LaAu<sub>2</sub>Al<sub>2</sub> (space group P4/nmm, No. 129), neutral Al vacancy; r2SCAN meta-GGA; change of the net moment by a vacancy 0.00 μB
Mo2O5 (space group I-4); r²SCAN+U; formation energy -1.91 eV per atom
Re<sub>7</sub>B<sub>3</sub>(0001) surface (space group P6<sub>3</sub>mc, No. 186); r2SCAN meta-GGA; adsorption energy of whole CH4 in r2SCAN -0.16 eV
HfZr3N4 (space group Pm-3m); r²SCAN+rVV10; calculated band gap 0.00 eV
HgZnS<sub>2</sub> (space group R3m, No. 160); r²SCANh; calculated band gap 1.36 eV
Ba<sub>3</sub>Sc<sub>2</sub>MoO<sub>9</sub> (space group P-3m1, No. 164); r2SCAN meta-GGA; bulk modulus 141 GPa
Y<sub>8</sub>GeSi<sub>7</sub>O<sub>28</sub> (space group Cm, No. 8); r²SCAN0; volume 13.0 Å³ per atom
argyrodite-type Ag<sub>7</sub>TaS<sub>6</sub> (space group Pc, No. 7); r²SCANh; calculated least direct gap 1.65 eV; calculated band gap with spin-orbit coupling 1.64 eV; density 6.23 g/cm³; energy above competing phases 10 meV/atom
PrYAl<sub>6</sub> (space group P-6m2, No. 187); r2SCAN meta-GGA (remark: 4f moments left out); net magnetic moment 0.00 μB per atom
La<sub>3</sub>Ni<sub>6</sub>Al<sub>2</sub> (space group Im-3m, No. 229); r2SCAN meta-GGA; density 7.14 g/cm³; energy above competing phases 63 meV/atom; cohesive energy 4.64 eV/atom; states at Fermi level 0.43 per eV per atom
Zr<sub>2</sub>Ti<sub>3</sub>Ge<sub>4</sub> (space group P2<sub>1</sub>/c, No. 14); r2SCAN meta-GGA; calculated band gap 0.00 eV
LaRuGeH (space group P4/nmm); r2SCAN meta-GGA; volume 17.3 Å³ per atom
PbSb<sub>2</sub>Te<sub>4</sub> (space group R-3m, No. 166); r²SCAN+rVV10; net magnetic moment 0.00 μB per atom
NiAl<sub>8</sub>Si<sub>7</sub>O<sub>28</sub>(10-1) surface (space group P1, No. 1); r2SCAN meta-GGA; surface energy 1.11 J/m²
Ba<sub>5</sub>Cd<sub>2</sub>Sb<sub>4</sub>O<sub>2</sub> (space group C2/m, No. 12); r²SCAN+rVV10; volume 29.5 Å³ per atom [expt.: volume = 29.47 Å³/atom (200 K, diffraction)]
monoclinic NiWO<sub>4</sub>; r²SCAN+U+rVV10; largest atomic moment 1.70 μB; magnetisation 0.00 T; lead of parallel spins over the best other order -8 meV per magnetic atom [expt.: ordered moment = 2.25 μB (single crystal, for Ni, single-crystal neutron diffraction)]
Rh6Al19 (space group C2/m); r2SCAN meta-GGA; net magnetic moment 0.00 μB per atom
BiSc<sub>3</sub>S<sub>6</sub> (space group P2<sub>1</sub>/m, No. 11), Mo replacing Bi; the study of a defect in HSE06 (with r²SCAN's lattice and size correction); defect's donor level by HSE06, below the conduction-band bottom 1.71 eV; defect's acceptor level by HSE06, above the valence-band top 2.01 eV; defect's deepest level by HSE06, from the nearer band edge 0.69 eV
Ba<sub>7</sub>Sr<sub>5</sub>Mo<sub>4</sub>N<sub>16</sub> (space group P2<sub>1</sub>, No. 4), P replacing Mo; r²SCAN, against HSE06's band edges; defect's donor level, below the conduction-band bottom 2.28 eV; defect's acceptor level, above the valence-band top 1.29 eV; defect's deepest level, from the nearer band edge 1.29 eV
TbAsO<sub>4</sub> (space group I4<sub>1</sub>/amd, No. 141); r²SCAN+rVV10 (remark: 4f moments left out); net magnetic moment 0.00 μB per atom
In<sub>5</sub>As<sub>3</sub>Se<sub>3</sub> (space group Pmm2, No. 25); HSE06 hybrid DFT; complexity factor of the holes in HSE06 1.8; hole mass in HSE06, in the lightest direction 0.43 mₑ; least vertical distance from the holes' band to the next, near its edge, in HSE06 0.11 eV; assured complexity factor of the holes in HSE06 1.8; assured density-of-states mass of the holes in HSE06 1.67 mₑ
ZrNiGe<sub>2</sub>(001) surface (space group P4/nmm, No. 129), no spin; DFT (PBEsol); work function 4.38 eV
double perovskite NiMnSc<sub>2</sub>O<sub>6</sub>, start: r²SCAN; spin-polarised G0W0@r²SCAN (with PBEsol+U's spin-orbit coupling added); band gap by G0W0 from r2SCAN with spin-orbit coupling 2.84 eV; splitting of the conduction edge between the spins by G0W0 from r2SCAN with spin-orbit coupling 0.00 eV; margin from the conduction edge up to the lowest empty d level by G0W0 from r2SCAN with spin-orbit coupling 0.00 eV
V8Tc (space group R-3); r2SCAN meta-GGA; volume 13.4 Å³ per atom
CsCu<sub>3</sub>S<sub>2</sub> (space group P-3m1, No. 164); a fit to the RPA's screening (on r²SCAN's bands); inverse range of the screening 1.16 Å⁻¹
Sr<sub>4</sub>CoO<sub>6</sub> (space group R-3c, No. 167); r²SCAN+rVV10; shear modulus 63 GPa; Young's modulus 158 GPa
Hf4ZrN5 (space group R-3m); r2SCAN meta-GGA; net magnetic moment 0.00 μB per atom
monoclinic Rb<sub>2</sub>MoO<sub>4</sub>(001) surface; r2SCAN meta-GGA; ionization potential 6.62 eV
YAlC(011) surface (space group Cmcm, No. 63); r2SCAN meta-GGA; surface energy 1.39 J/m²
Sc<sub>2</sub>ZrN<sub>3</sub> (space group Immm, No. 71); r²SCAN+rVV10; volume 11.5 Å³ per atom
Sc5Rh2In4 (space group Pbam), (130) surface; r2SCAN meta-GGA; surface energy 1.40 J/m²
Sc2Zr (space group C2/m); r²SCAN+rVV10; bulk modulus 69 GPa